Calculated properties

[PBE] TiSiC₂ [R3m]: hole effective mass (harmonic mean over directions) = 1.411 m_e, VRH shear modulus G = 69.01 GPa, aggregate Young's modulus Y (VRH) = 183.5 GPa, single-crystal elastic constant C11 = 336.8 GPa, single-crystal elastic constant C12 = 103.0 GPa
[PBE] Mg2CdZn2O5 [R3m], +1.5% biaxial strain in the (10-10) plane: hole effective mass (harmonic mean over directions) = 0.589 m_e, E(ε) − E(0) = 2.963 meV/atom, mean in-plane normal stress in the tension-positive convention = 2.582 GPa
[PBEsol] Ga₅P₂As₂Sb [I4̄m2], +1.2% (001) biaxial strain: hole effective mass (harmonic mean over directions) = 0.094 m_e, E(ε) − E(0) = 2.128 meV/atom, mean in-plane normal stress in the tension-positive convention = 1.330 GPa
[PBEsol] Ba5P4 [Pnma], +1.6% uniaxial strain along [001], other dimensions held: hole effective mass (harmonic mean over directions) = 0.679 m_e, E(ε) − E(0) = 1.675 meV/atom, stress along the uniaxial loading direction (positive for tension) = 1.057 GPa
[r2SCAN] RbAu3S2 [C2/m], -0.75% uniaxial strain along [010] (remark: doubtful): hole effective mass (harmonic mean over directions) = 0.412 m_e
[PBEsol] HgCd₅S₆ [P3m1]: hole effective mass (harmonic mean over directions) = 0.283 m_e
[LDA] Ta₃N₅ [Imm2], -3% (001) biaxial strain: hole effective mass (harmonic mean over directions) = 0.429 m_e, E(ε) − E(0) = 38.72 meV/atom, mean in-plane normal stress in the tension-positive convention = -19.08 GPa
[PBEsol] LuYLa₂O₆ [P3m1] (remark: doubtful): hole effective mass (harmonic mean over directions) = 1.134 m_e
[r2SCAN] delafossite AlCuO₂ [R3̄m] (remark: doubtful): hole effective mass (harmonic mean over directions) = 1.942 m_e; vs experiment: hole mass 0.6 m_e (delafossite 3R, single crystal, in the basal plane, 300 K, ARPES)
[PBEsol] Zr₂HfPb₃S₉ [Cmmm], in the unit cell of Pb₃HfTi₂S₉ (remark: doubtful): hole effective mass (harmonic mean over directions) = 0.711 m_e
[PBE] SnSi₅C₆ [Cm]: hole effective mass (harmonic mean over directions) = 0.542 m_e
[r2SCAN] Na₆Cl₅Br [Cmmm], -1% (010) biaxial strain: hole effective mass (harmonic mean over directions) = 1.398 m_e
[PBE] AlLiO₂ [R3̄m] (remark: doubtful): hole effective mass (harmonic mean over directions) = 1.287 m_e
[PBE] ZnMgO₂ [P3m1]: hole effective mass (harmonic mean over directions) = 0.986 m_e
[PBEsol+U] Pb3ZrTi2O9 [Cmmm]: hole effective mass (harmonic mean over directions) = 0.462 m_e
[PBEsol] Tl₂TeCl₆ [Fm3̄m], uniaxial strain ε = -1% along [001]: hole effective mass (harmonic mean over directions) = 3.674 m_e